Calculated properties

* trigonal Mo₃Fe₂N₆ (space group P3̄1m): DFT (r2SCAN) energy relative to competing phases 82 meV per atom, D(EF) 0.28 per eV per atom
* orthorhombic AlNaK₂N₂ (space group Ibam): DFT (r2SCAN) magnetization M 0.00 Bohr magnetons per atom
* tetragonal Ca₂Ba₂As₂O (space group I4/mmm): hybrid DFT (HSE06) calculated minimum vertical gap between the valence and conduction bands 1.09 eV
* tetragonal VSeCl (space group I4₁md): DFT (r2SCAN) formation energy from the elements -1.24 eV per atom
* orthorhombic Er₂Ba₃O₆ (space group Cmcm): hybrid DFT (HSE06) formation energy from the elements -3.10 eV per atom
* tetragonal AlFeIr₂ (space group P4/mmm): r²SCAN with spin-orbit coupling in second variation r2SCAN m_orb at the site with the largest local moment 0.054 μ_B
* triclinic Fe₄Li₅Na₃O₁₂ (space group P1): r²SCAN+U formation energy from the elements -1.76 eV per atom
* orthorhombic YCa₂H₇ (space group Imm2): r²SCANh calculated band-gap energy 0.99 eV
* BaCuMn2O6 (space group C2/m): DFT-PBE calculated minimum vertical gap between the valence and conduction bands 0.82 eV
* LiSrBi (space group Pnma): hybrid DFT (HSE06) formation energy from the elements -0.97 eV per atom
* tetragonal BeFe₃Si₃ (space group I4mm): DFT (r2SCAN) V/N 9.8 Å3/atom
* hexagonal Co₆MgGe₆ (space group P6/mmm): DFT-PBE calculated band-gap energy 0.00 eV
* perovskite TiHgO₃ (space group R3̄c): DFT (LDA) V/N 11.0 Å3/atom
* cubic VAg₄KO₄ (space group F4̄3m): r²SCAN+rVV10 V/N 16.5 Å3/atom
* Sn2P2S6 (space group P-1): r²SCAN+rVV10 V/N 24.2 Å3/atom; vs measured: Sn2P2S6 (P21/c): volume 22.66 Å³/atom (diffraction)
* SrNi5 (space group P6/mmm): DFT (r2SCAN) magnetization M 0.43 Bohr magnetons per atom
* tetragonal Ga₂AuCuHf₂ (space group P4̄m2): DFT-PBE ρ 10.92 g/cc, energy relative to competing phases 73 meV per atom, cohesion energy 4.49 eV per atom, D(EF) 0.072 per eV per atom
* tetragonal SnKRbI₆ (space group I4̄): r²SCAN+rVV10 formation energy from the elements -0.99 eV per atom
* rutile MgF₂(100) surface: DFT (r2SCAN) E_surf 0.88 J/m2
* W3Se2Br12 (space group C2/m): hybrid DFT (HSE06) calculated band-gap energy 1.11 eV
* orthorhombic Ac₂NCl₃ (space group Ibam): r²SCAN+rVV10 formation energy from the elements -2.60 eV per atom
* B2 ZnTi: DFT (r2SCAN) magnetization M 0.00 Bohr magnetons per atom
* orthorhombic Mn₂AcGeN (space group Cmcm): DFT (r2SCAN) ρ 7.91 g/cc, cohesion energy 4.56 eV per atom
* tetragonal AgPN₂ (space group I4̄2d): r²SCAN+rVV10 formation energy from the elements -0.23 eV per atom